Calculated properties

Within HSEsol, CdTiTeO$_{6}$(11$\bar{2}$0) surface (space group P312) (thickness t = 5.2 Å) is found to have a VBM depth below vacuum of 8.70 eV.
Within r²SCAN+D3(BJ), a substitutional oxygen impurity at the nitrogen site (site 5 of 5) in Ga$_{7}$AlN$_{5}$P$_{3}$ (space group P3m1) (1 out of 15) is found to have an energy of substitution of -1.15 eV.
Within vdW-DF-cx, a substitutional gold impurity at the nickel site (next to 4 Fe and 8 Ni) in FeCo$_{2}$Ni$_{2}$ (space group I4mm) (with 25% gold) is found to have a density of electronic states g(E) within roughly 0.4 eV on either side of the Fermi level of 1.045 states/eV per atom, a spin polarisation in the vicinity of the Fermi level of -54.05 %, a total magnetic moment per cell of 13.43 μ_B and a largest atomic spin magnetic moment of 2.642 μ_B.
Within HSE06 hybrid DFT, NaScGe₂O₆ pyroxene is found to have a mean atomic volume of 12.6 Å³/atom. Measurements on it find a volume of 12.38 Å³/atom (293 K, diffraction).
Within r2SCAN meta-GGA, a neutral Au interstitial in LaAu9Zn3 (space group P-1) (26-atom cell, from the pure elements) is found to have an E$_{f}$ of 1.45 eV.
Within GGA-PBEsol, NaLa2TlSe4 (space group P2/m) is found to have a mean atomic volume of 29.6 Å³/atom.
Within optB88-vdW, a neutral ruthenium vacancy defect in CaRu$_{2}$P$_{2}$ (space group I4/mmm) (periodic cell with 25 atoms) is found to have a density of electronic states g(E) within roughly 0.4 eV on either side of the Fermi level of 0.366 states/eV per atom.
Within DFT-LDA, RuCoGaGe (space group F-43m) (remark: doubtful: it includes the strain energy of another functional's geometry) is found to have a formation energy per atom of -0.26 eV atom⁻¹.
Within MACE-MPA-0 (machine-learned potential), the (10-10) surface of ScAgSe2 (space group P-3m1) (16.7 Å film) is found to have a surface formation energy of 0.47 J/m^2.
A neutral nickel vacancy defect (next to 5 Au, 3 In and 3 Ni) in PdNi$_{3}$Au$_{3}$In$_{3}$ (space group P3m1) (periodic cell with 30 atoms) was studied in MS-B86bl, where its density of electronic states g(E) within roughly 0.4 eV on either side of the Fermi level equals 0.538 states/eV per atom.
Within PET-OMat-S (machine-learned potential), NiAgCu$_{2}$Al$_{6}$ (space group Cm) is found to have a bulk modulus of 103 GPa.
A substitutional gallium impurity at the aluminum site (site 1 of 6) in Ni$_{3}$CuAl$_{6}$ (space group P3m1) (with 16.7% gallium) was studied in DFT-LDA, where its density of electronic states g(E) within roughly 0.4 eV on either side of the Fermi level equals 0.221 states/eV per atom.
Within HSE06 hybrid DFT, MgGa$_{3}$(111) surface (space group Pm$\bar{3}$m) (thickness t = 7.2 Å) (remark: doubtful: the k-mesh, or the interpolation on it, may be too coarse) is found to have a density of electronic states g(E) within roughly 0.2 eV on either side of the Fermi level of 0.429 states/eV per atom.
Within GGA-PBEsol, SnSeTe (space group C2/m) is found to have a formation energy per atom of -0.22 eV atom⁻¹.
A neutral C-on-Ga antisite (next to 6 Ga and 6 Mo) in VMo3Ga2C2 (space group P3m1) (32-atom cell) was studied in HSEsol, where its density of electronic states g(E) within roughly 0.4 eV on either side of the Fermi level equals 0.414 states/eV per atom.
Within r2SCAN meta-GGA, NiNbO$_{4}$ (space group I4$_{1}$md) is found to have a largest atomic spin magnetic moment of 0.967 μ_B.
Within MS-PBEl, a substitutional iron impurity at the palladium site in B2 PdAl (space group Pm$\bar{3}$m) (1 out of 16) is found to have a density of electronic states g(E) within roughly 0.4 eV on either side of the Fermi level of 0.348 states/eV per atom, a spin polarisation in the vicinity of the Fermi level of -3.33 %, a total magnetic moment per cell of 1.93 μ_B and a largest atomic spin magnetic moment of 1.751 μ_B.
Within GGA-PBEsol, thulium(III) hydride(10$\bar{1}$1) surface (space group P6$_{3}$/mmc) (thickness t = 8.3 Å) is found to have a slab thickness d between the centres of the outermost atoms of 7.048 Å and a minimum interatomic distance of 1.976 Å.
A substitutional titanium impurity at the niobium site in LiNbTe$_{2}$ (space group P6$_{3}$/mmc) (1 out of 8) was studied in HSE06 hybrid DFT (remark: doubtful: it includes the strain energy of another functional's geometry), where its energy of substitution equals -0.26 eV.
A two-dimensional structure of HfSSe (space group C2/m) (2 ML) was studied in HISS, where its electron affinity (EA) equals 5.00 eV.
Within HSE06 hybrid DFT, the (101) surface of Rh3Si (space group I4/mcm) (6.5 Å film) is found to have a work function Φ of 4.92 eV.
Hf$_{6}$MnAs$_{2}$ (space group P$\bar{6}$2m) was studied in DFT-LDA (remark: doubtful: it includes the strain energy of another functional's geometry), where its formation energy per atom equals -0.65 eV atom⁻¹.
La$_{2}$LuScO$_{6}$(11$\bar{2}$0) surface (space group P3m1) (thickness t = 3.7 Å) was studied in r2SCAN meta-GGA, where its surface formation energy equals 0.74 J/m^2.
Nb2WMoSe8 (space group P3m1) was studied in r2SCAN meta-GGA, where its density of electronic states g(E) within roughly 0.4 eV on either side of the Fermi level equals 0.378 states/eV per atom.
Y$_{2}$Rh$_{2}$Zn(010) surface (space group Immm) (thickness t = 11.6 Å) was studied in optB88-vdW (remark: doubtful: it includes the strain energy of another functional's geometry), where its surface formation energy equals 1.71 J/m^2.
AgVF6 (space group C2/m) was studied in GGA-PBEsol, where its minimum interatomic distance equals 1.790 Å.
Within BLYP, La$_{3}$YBi$_{3}$Sb (space group Amm2) is found to have a theoretical bandgap of 0.00 eV.
BaSrMgIn (space group F$\bar{4}$3m) was studied in HSE06 hybrid DFT, where its theoretical bandgap equals 0.00 eV.
Ga5Al3P8 (space group Pm) was studied in GGA-PBEsol, where its theoretical widest DOS gap near the Fermi level E$_{F}$ equals 1.420 eV and its theoretical E$_{LUMO}$ − E$_{HOMO}$ equals 1.420 eV.
Hf substituting for Y in Y2Au3Ga4Al (space group C222) (1 in 6) was studied in r2SCAN meta-GGA, where its density of electronic states g(E) within roughly 0.4 eV on either side of the Fermi level equals 0.328 states/eV per atom.
Within r2SCAN meta-GGA, a substitutional iridium impurity at the osmium site in OsSbTe (space group P2$_{1}$/c) (1 out of 16) is found to have an energy of substitution of -0.34 eV.
Within r2SCAN meta-GGA, a (10$\bar{1}$0)-cut slab of VNi$_{3}$ (approx. thickness 8 Å, Co instead of the outermost Ni) (remark: doubtful) is found to have a density of electronic states g(E) within roughly 0.2 eV on either side of the Fermi level of 0.811 states/eV per atom, a spin polarisation in the vicinity of the Fermi level of -32.88 % and a largest atomic spin magnetic moment of 1.939 μ_B.